Calculated properties

Within r²SCAN+rVV10, La2RhSn4 (Amm2) is found to have a volume of 26.7 Å³ per atom.
K2O2 (C2/m) was studied in r²SCAN+rVV10, where its calculated band gap equals 2.82 eV.
iodine(I) chloride (P2₁/c, #14) was studied in r²SCAN+rVV10, where its field gradient Vzz at Cl equals 34.21 10²¹ V/m², its asymmetry η of the gradient at Cl equals 0.06, its quadrupole resonance frequency of ³⁵Cl equals 33.81 MHz and its quadrupole coupling of ³⁵Cl equals 67.59 MHz.
Within DFT (r2SCAN), Sr2CdZn3P4 (Pm) is found to have a hole mass in the heaviest direction of 0.77 mₑ, a holes' distance to the next band at their edge of 0.03 eV, an electrons' least distance to the next band, among the states near their edge of 0.21 eV, a holes' least distance to the next band, among the states near their edge of 0.00 eV, a distance from the electrons' edge to the other spin's of 0.00 eV and a distance from the holes' edge to the other spin's of 0.00 eV.
As measured, PbF2 (phase not stated) has a band gap of 5.8 eV (300 K). Within DD-RSH-CAM with spin-orbit coupling, PbF2 (P-3m1) is found to have a calculated band gap of 4.43 eV.
barium hydride iodide (P4/nmm, #129) was studied in DFT (r2SCAN), where its calculated least direct gap equals 3.18 eV.
actinium(III) chloride (P6₃/m, #176) (compare: elements) was studied in DFT (PBEsol), where its band gap in PBEsol equals 4.95 eV.
Within r²SCAN+rVV10, LiBeB3N4 (P63/mmc) is found to have an energy of formation of -1.25 eV per atom.
Experimentally, SnAuMg (F-43m) has a volume of 21.95 Å³/atom (diffraction). half-Heusler SnAuMg (F-43m, #216) was studied in DFT (r2SCAN), where its volume equals 22.3 Å³ per atom.
Within r²SCAN+rVV10, wurtzite-kesterite CZSiS is found to have a net moment of 0.00 μB per atom.
SnMg₃ (I4/mmm, #139) (wavelength: 250, thickness: 10) was studied in DFT (PBE), where its least plasma energy over polarisations equals 6.06 eV, its energy of the lowest plasmon equals 11.87 eV, its lightness L* equals 92 and its width of the hyperbolic range of photon energy equals 0.00 eV.
Ga4P4Se3S13 (P1) was studied in r²SCAN+rVV10, where its mean electron mass equals 1.26 electron masses.